Computed values

- trigonal Ge2Sc2Se5 [P-3m1]: rev-vdW-DF2 atomic volume 23.5 Å³/atom
- trigonal ordered In0.5Ga0.5S [P3m1]: PET-MAD-S 1.6+D3(BJ) (machine-learned potential) atomic volume 23.7 Å³/atom
- brookite TiO2 [Pbca]: SevenNet-l3i5 (machine-learned potential) atomic volume 11.0 Å³/atom [measured: volume = 10.72 Å³/atom (diffraction)]
- cubic Co3NiSi8 [Pm-3m]: MACE-MPA-0 (machine-learned potential) atomic volume 13.0 Å³/atom